{"formula": "C2Cl16Si6", "sg": "P-1", "case": "at 4.5 GPa", "xc": "DD-RSH-CAM", "calculated energy band gap [eV]": 7.3}
{"formula": "VAu", "sg": "No. 221", "xc": "PBEsol+SOC", "net spin moment [Bohr magnetons per atom]": 1.2}
{"formula": "CsNaInBi", "sg": "No. 160", "xc": "BEEF-vdW", "effective mass of electrons [m0]": 0.34}
{"formula": "TlPtF₃", "sg": "No. 221", "xc": "sX-LDA", "calculated energy band gap [eV]": 0.0}
{"formula": "SiO2", "sg": "Ia-3d", "case": "+0.75% biaxial strain in the (111) plane", "xc": "DFT (r2SCAN)", "total energy per atom referenced to zero strain [meV atom⁻¹]": 0.820, "average in-plane stress (tensile positive) [GPa]": 1.064}
{"formula": "MgAg₂HfSe₄", "sg": "No. 82", "xc": "AM05", "remark": "doubtful", "effective mass of electrons [m0]": 0.39}
{"formula": "CsTmS2", "sg": "R-3m", "case": "+1% biaxial strain in the (0001) plane", "xc": "r2SCANh", "calculated energy band gap [eV]": 0.0}
{"formula": "C₅H₉NO₃S", "sg": "No. 1", "case": "at 3 GPa", "xc": "r2SCAN+D3(BJ)", "cell length a [Å]": 4.764, "lattice parameter b [Å]": 5.439, "lattice parameter c [Å]": 6.155, "mass density [g/cm³]": 1.796, "average nearest-neighbor distance [Å]": 1.136, "d_max from O to its first coordination shell [Å]": 1.253, "experiment": "C5H9NO3S (P1): a = 5.076, b = 5.858, c = 6.504 Å (250 K, X-ray diffraction, on the paper's own axes)"}
{"formula": "S", "sg": "P-1", "case": "at 0.5 GPa", "xc": "r2SCAN+D3(BJ)", "calculated energy band gap [eV]": 2.4, "experiment": "S (Fddd) at ambient pressure: band gap = 2.5 eV"}
{"formula": "SiCl3", "sg": "R-3", "case": "+0.75% shear strain between [1-100] and [11-20]", "xc": "rev-vdW-DF2", "total energy per atom referenced to zero strain [meV atom⁻¹]": 0.036, "tangential stress [GPa]": 0.055}
{"formula": "HfSi₂O₆", "sg": "No. 21", "xc": "HSE06@PBE", "calculated smallest direct gap [eV]": 6.982}
{"formula": "double perovskite Cs₂NaScCl₆", "sg": "No. 225", "xc": "PBEsol+U+D3(BJ)", "Hill-averaged Poisson ratio": 0.258, "v_L (polycrystal) [km/s]": 3.739, "transverse acoustic velocity v_T in polycrystalline form [km/s]": 2.136, "Θ_D (elastic) [K]": 236.0}